DFT results

According to PBE, Ni2 Si1 (space group Fmmm) has a D(E) averaged from about 0.4 eV below to about 0.4 eV above EF of 0.472 states/eV per atom. According to r2SCAN, As1 F6 Rb1 (space group R-3) has a theoretical band gap of 6.46 eV. According to PBEsol, CaF2-type PtAl₂(110) surface (4.2 Å film) (remark: doubtful: it includes the strain energy of another functional's geometry) has an E_surf of 1.54 J m-2. At the PBEsol level, Co1 Mn1 P1(010) surface (space group Pnma) (5.1 Å film) shows a magnetic moment per atom of 1.01 μB per atom. At the LDA level, a neutral Cd vacancy (site 2 of 2) in Cd4Te3Se (space group R3m) (under -3% of biaxial strain in the (111) plane, 32-atom cell, from the pure elements) (remark: doubtful) shows a formation energy of 1.78 eV. According to TPSS, Ti₂AlN MAX phase has a D(E) averaged from about 0.4 eV below to about 0.4 eV above EF of 0.442 states/eV per atom. According to PBEsol, the (0001) surface of SnO2 (space group P3221) (14.6 Å film) has an ionization potential (IP) of 7.40 eV. When SnO2 (rutile, P42/mnm) is measured, the ionisation energy is 8.5 eV. According to PBE, Cr1 Fe1 Te2 (space group Imm2) has a D(E) averaged from about 0.2 eV below to about 0.2 eV above EF of 0.823 states/eV per atom, a spin polarization ratio near the Fermi energy of -29.02 % and a largest atomic spin magnetic moment of 3.082 μ_B. According to r2SCAN+rVV10, the (100) surface of LaFeSi (space group P4/nmm) (6.1 Å film) (remark: doubtful) has a workfunction of 2.64 eV. Experimentally, LaFeSi (P4/nmm) has a work function of 3.2 eV (powder). According to WC, a neutral tin-on-germanium antisite defect (next to 1 Ge and 3 Sn) in ordered Sn₀.₅Ge₀.₂₅Si₀.₂₅ (space group P3m1) (32-atom cell) has a D(E) averaged from about 0.4 eV below to about 0.4 eV above EF of 0.134 states/eV per atom. At the MACE-MPA-0 (machine-learned potential) level, Ru1 Ta1(11-20) surface (space group R-3m) (5.8 Å film) shows an E_surf of 2.26 J m-2. According to PBEsol, Cu1 Sn4(010) surface (space group Ccce) (18.1 Å film) has a D(E) averaged from about 0.2 eV below to about 0.2 eV above EF of 0.514 states/eV per atom. According to HSE06, a sheet of P (under +0.8% of biaxial strain in its plane) has an E_vac − E_CBM of 3.78 eV. According to LDA, ordered Mg₀.₂₅Zn₀.₇₅O(11-20) surface (space group P3m1) (4.8 Å film) has an average distance from each atom to its closest neighbor of 1.880 Å, a geometric slab thickness excluding atomic radii of 3.236 Å and a shortest interatomic distance d_min of 1.838 Å. According to PBEsol, Al1 In1 Mg1 O4 (space group R3m) has a directionally averaged hole effective mass (harmonic mean) of 2.551 m0, a shear modulus (VRH average) of 67.19 GPa, a Young's modulus E in the Hill approximation of 177.8 GPa, an elastic stiffness constant C11 of 255.2 GPa and an elastic stiffness constant C12 of 132.7 GPa. At the GLLB-SC level, CuPt-ordered Ga2PAs (space group R3m) shows a theoretical minimum direct band gap of 1.415 eV. When GaP0.5As0.5 (alloy, F-43m) is measured, the smallest direct gap is 2.04 eV (polycrystal, 1e+17 carriers per cm³, 300 K, electroreflectance).